* cinnabar mercury telluride: DFT-PBEsol lattice constant a 4.517 Å, lattice constant c 10.16 Å, density 9.103 g/cm³, mean distance to the nearest neighbour 2.743 Å [expt.: HgTe (coloradoite, F-43m): density 8.07 g/cm³ (natural mineral, specific gravity)]
* Ni₁₇Er₂Ca₃Ge₈ in Amm2: DFT-PBE formation energy -0.46 eV/atom
* BiSbSeTe₂, two-dimensional (2D) nanosheet: DFT-PBE electron affinity 4.49 eV
* Pb3CdS2Te2 in P4/mmm: MACE-MPA-0 (machine-learned potential) formation energy -0.38 eV/atom
* AlNi₆Mn in P4/mmm: DFT-r2SCAN (remark: doubtful: it includes the strain energy of another functional's geometry) formation energy -0.31 eV/atom
* PbCO4 in P4/nbm: DFT (LDA) density of states within about 0.4 eV of the Fermi level 0.567 states/eV per atom
* TaNbS5 in Pmm2: DFT-r2SCAN hole mass (harmonic mean over directions) 1.586 m_e
* NiZr₆Te₂ in P-62m, biaxially strained by +2.4% in the (0001) plane: RPBE density of states within about 0.2 eV of the Fermi level 0.726 states/eV per atom, energy relative to the unstrained cell 14.49 meV/atom, mean in-plane stress, positive in tension 4.145 GPa
* CuAuCsCl₃ in Ama2, ε_[100] = -1.6%, uniaxial: DFT-PBE longest distance from Cu to its first shell of neighbours 2.265 Å, mean transverse strain 0.353 %
* 2H-tungsten diselenide in P6₃/mmc, under biaxial strain of +3% in the (0001) plane, other dimensions fixed: DFT (LDA) energy relative to the unstrained cell 25.14 meV/atom, mean in-plane stress, positive in tension 6.718 GPa
* Cr₂TiHfN₄ in P2/m: SCAN (remark: doubtful: it includes the strain energy of another functional's geometry) formation energy -1.46 eV/atom
* Zr₂Pb₂N₃F₃ in Pmmm: AM05 calculated band gap 0.00 eV
* 4H-silicon carbide in P6₃mc, biaxially strained by +4.5% in the (0001) plane: DFT-PBEsol strain normal to the (0001) plane -0.850 %
* Ta2NbCrV2C4 in Pm: DFT (LDA) density of states within about 0.2 eV of the Fermi level 0.600 states/eV per atom, largest spin moment on one atom 0.000 μB
* Au₂Na₂TeSe in P4mm: DFT-r2SCAN calculated band gap 0.00 eV
* Ta₂O₅ (tantalum pentoxide) in Cmmm: DFT-PBE calculated band gap 2.16 eV [expt.: Ta2O5 (phase not stated): band gap 4.0 eV (n-type)]
* LuTaO₄ (lutetium tantalate) in P2₁/c: DFT-PBE (remark: doubtful) hole mass (harmonic mean over directions) 2.857 m_e
* VTaO₅ in I4mm: PET-OMat-S (machine-learned potential) volume 17.6 Å³/atom [expt.: VTaO5 (Pnma): volume 16.19 Å³/atom (diffraction)]
* WMoO4, sheet: WC calculated smallest direct gap 1.701 eV
* LiPdGa2 in Fm-3m: PET-OMAD-S (machine-learned potential) volume 14.1 Å³/atom [expt.: volume 13.87 Å³/atom (diffraction)]
* Cu3VSeS3 in R3m, +2.25% biaxial strain in the (0001) plane: DFT-PBEsol volume 19.8 Å³/atom
* Al₂YLaO₆ in R32: revPBE (remark: doubtful: it includes the strain energy of another functional's geometry) formation energy -3.08 eV/atom
* cubic lanthanum aluminate, biaxially strained by +1.5% in the (001) plane: DFT-HSE06 calculated band gap 4.63 eV [expt.: unstrained LaAlO3 (amorphous): band gap 5.6 eV]
* Sc2GaAl in Cmmm: PET-OMAD-S (machine-learned potential) volume 18.5 Å³/atom
* AlGa₂PAs₂ in I-4m2: DFT-PBEsol bulk modulus 75 GPa
* VTa₃O₁₀ in Amm2, [001]–[100] shear strain: +1.5%: DFT-PBEsol (remark: doubtful) hole mass (harmonic mean over directions) 4.333 m_e
* SnMgS₂ in P4mm, at 1 gigapascals: DFT (LDA) volume 21.9 Å³/atom
* W2Mo2S5Se3 in P3m1: GFN1-xTB (tight binding) (remark: doubtful: it relaxed to a cell whose proportions differ from the given one's by over 8%) lowest optical phonon at the zone centre (negative if imaginary) 14.46 cm⁻¹
* MoWN₂ in P-3m1, [0001]–[1-100] shear strain: +2.25%: PET-OMat-S (machine-learned potential) energy relative to the unstrained cell 4.650 meV/atom, shear stress 6.389 GPa
* MoWS₂Se₂ in P3m1, biaxially strained by +3% in the (0001) plane: PBE+D3(BJ) energy relative to the unstrained cell 24.93 meV/atom, mean in-plane stress, positive in tension 6.946 GPa
* InTlP₂ in R3m, biaxially strained by -1% in the (11-20) plane: MACE-MPA-0+D3(BJ) (machine-learned potential) (remark: without LO-TO splitting) highest zone-center phonon 324 cm-1
* AlIn₄P₅ in R3m: PET-OMat-S+D3(BJ) (machine-learned potential) volume 24.4 Å³/atom